First-principles data

[PBE0] MgGeN2 (P3m1): calculated bandgap energy = 2.15 eV; vs measured: MgGeN2 (Pna21): band gap 4.28 eV (film, optical transmittance)
[DFT (PBEsol)] palladium(II) selenite (PdSeO3), 2D sheet: calculated bandgap energy = 1.18 eV